First-principles data

When Cu3N (Pm-3m) is calculated with r²SCAN0, the computed direct band gap is 2.46 eV. Experimentally, Cu3N (cubic anti-ReO3, Pm-3m) has a smallest direct gap of 1.68 eV (film, 300 K, FTIR transmission and reflection).
When ZnCr2O4 (Fd-3m) is calculated with DFT-PBE, the formation enthalpy is -1.87 eV atom⁻¹. Experiment gives it a formation enthalpy of -1554 kJ/mol (298 K).
When bcc tantalum is calculated with DFT-PBEsol, the unit-cell parameter a is 3.282 angstrom. Measurements on it find a = 3.32 Å (bcc).
When alpha-molybdenum trioxide (Pnma, orthorhombic) (cell and ions relaxed in r2SCAN+rVV10) is calculated with r²SCAN0, the computed direct band gap is 5.25 eV. Measurements on MoO3 (orthorhombic alpha-MoO3, Pnma) find a smallest direct gap of 3.2 eV (nanostructure, diffuse reflectance spectroscopy).
When rhombohedral thallium(I) oxide (R3̄m, rhombohedral) is calculated with DFT-PBEsol, the formation enthalpy is -0.56 eV atom⁻¹. In the lab, it shows a formation enthalpy of -178.7 kJ/mol (298 K).
We ran PBE0 on rock-salt calcium oxide and found that its formation enthalpy is -3.02 eV atom⁻¹. Experimentally, it has a formation enthalpy of -635.1 kJ/mol, or -3.291 eV/atom (cubic, 298 K).
We ran QSGW with the vertex on rhombohedral Sn₂Na₃ClF₆ (R3̄c, rhombohedral) (r²SCAN-relaxed geometry) and found that its computed direct band gap is 6.74 eV.
When zinc-blende boron arsenide is calculated with RPBE, the unit-cell parameter a is 4.841 angstrom. Experimentally, it has a = 4.777 Å (cubic, 298 K).
We ran AM05 on tetragonal sodium thioantimonate (remark: without LO-TO splitting) and found that its maximum zone-center phonon frequency (no LO-TO splitting) is 381 cm-1.
When monoclinic potassium chlorate is calculated with hybrid DFT (HSE06), the mean atomic volume is 18.1 Å³/atom. In the lab, it shows a volume of 17.05 Å³/atom (diffraction).
When monoclinic Nb₂K₃AsSe₁₁ (Cc, monoclinic) is calculated with vdW-DF3-opt2, the formation enthalpy is -0.73 eV atom⁻¹.
When YCu (Pm-3m) is calculated with SCAN, the unit-cell parameter a is 3.452 angstrom. When YCu (Pm-3m) is measured, a = 3.476 Å (CsCl type, 298 K).
We ran OFR2 on half-Heusler BiPtLu (F4̄3m, cubic) and found that its longitudinal sound speed c_l is 3.51 km/s, its transverse sound velocity is 1.84 km/s and its Debye characteristic temperature is 213 K. Experimentally, it has a Debye temperature of 190 K (cubic half-Heusler, calorimetric, specific heat).
We ran r²SCANh on Heusler GaVNi₂ and found that its unit-cell parameter a is 5.742 angstrom. Measurements on it find a = 5.806 Å (diffraction).
When NiAs-type SnPt is calculated with DFT-PBE, the mean atomic volume is 20.9 Å³/atom. In the lab, it shows a volume of 19.81 Å³/atom (diffraction).
When monoclinic gallium trichloride (C2/m, monoclinic) is calculated with SCAN, the computed bandgap energy is 4.71 eV.